Computed values

NbRh3 [Pm-3m], (311) surface, 7.0 Å film / r²SCAN / computed band gap E_g 0.00 eV
CsRu2As2 [I4/mmm, tetragonal], (101) slab, d_slab = 7.7 Å / GGA-PBEsol / computed band gap E_g 0.00 eV
Mn2AlSi [I4/mmm, tetragonal], (100) slab, d_slab = 5.6 Å / GGA-PBEsol / computed band gap E_g 0.00 eV
FePt2 [I4/mmm, tetragonal], (001) slab, d_slab = 11.3 Å / r²SCAN / computed band gap E_g 0.00 eV
Cs2NaTiCl6, (110) film, about 11 Å thick, with Br for the outermost Cl / GGA-PBEsol / computed band gap E_g 0.00 eV
KHS [R3m], (11-20) surface, 7.4 Å film / GGA-PBEsol / computed band gap E_g 3.06 eV
SrCaY4O8 [F-43m, cubic] / DD-r²SCANH / computed band gap E_g 6.71 eV
Co3Ni [Pmmn, orthorhombic], (100) slab, d_slab = 6.0 Å / HSE12s / computed band gap E_g 0.00 eV
Hf4ZrS4Se6 [Cm, monoclinic] / HISS / computed band gap E_g 1.62 eV
TiHf2TaSe8 [C2/m, monoclinic] / LDA / computed band gap E_g 0.00 eV
YBiSe [P4/nmm, tetragonal], (100) slab, d_slab = 4.2 Å / r²SCAN / computed band gap E_g 1.07 eV
LaTaGe [P4/nmm] / HSEsol / computed band gap E_g 0.00 eV
Nb8Fe [Fmmm, orthorhombic], (001) slab, d_slab = 20.5 Å / HSEsol / computed band gap E_g 0.00 eV
Ir3RuO8 [R-3, rhombohedral] / GGA-PBEsol / computed band gap E_g 0.00 eV
MgSc5Ni4 [P4/mmm, tetragonal], (110) slab, d_slab = 4.5 Å / r²SCAN / computed band gap E_g 0.00 eV
CsYHgSe3 [Cmcm], (110) surface, 4.1 Å film / HSE / computed band gap E_g 2.67 eV [experiment: bulk CsYHgSe3 (Cmcm): band gap = 2.54 eV (single crystal, (001) face, single-crystal optical absorption)]
Co2PtCu2Al3 [Pmm2, orthorhombic] / MGGAC / computed band gap E_g 0.00 eV
Pt4CuGa [C2/m], (110) surface, 10.8 Å film / HISS / computed band gap E_g 0.00 eV
Al3InPSb3 [Pm, monoclinic] / HSE / computed band gap E_g 0.59 eV
Ca3PdCu, (010) film, about 8 Å thick (on the ordered crystal's own axes), with La for the outermost Ca / GGA-PBEsol / computed band gap E_g 0.00 eV
TiRh2Ni [P4/mmm, tetragonal] / r²SCAN / computed band gap E_g 0.00 eV
CaCO3 [P-1, triclinic] / HSE / computed band gap E_g 6.88 eV
NbCoP [Pnma, orthorhombic], (010) slab, d_slab = 7.1 Å / r²SCAN (remark: doubtful: the gap is so narrow that the bands may be crossed or inverted) / computed band gap E_g 0.03 eV
CoPt2Ni [I4/mmm, tetragonal], (100) slab, d_slab = 7.5 Å / HSE / computed band gap E_g 0.00 eV